rock-salt EuSe; DFT (r2SCAN); volume: 28.3 Å³ per atom [measured: volume 29.66 Å³/atom (diffraction)]
BaAl4Se7 [Pc]; r²SCAN+D4; volume: 26.3 Å³ per atom [measured: volume 25.32 Å³/atom (93 K, diffraction)]
KBO2 [#167]; revPBE; volume: 16.1 Å³ per atom [measured: volume 14.37 Å³/atom (diffraction)]
BiNbO4 [Pnna]; DFT (PBE); volume: 14.5 Å³ per atom [measured: volume 13.83 Å³/atom (diffraction)]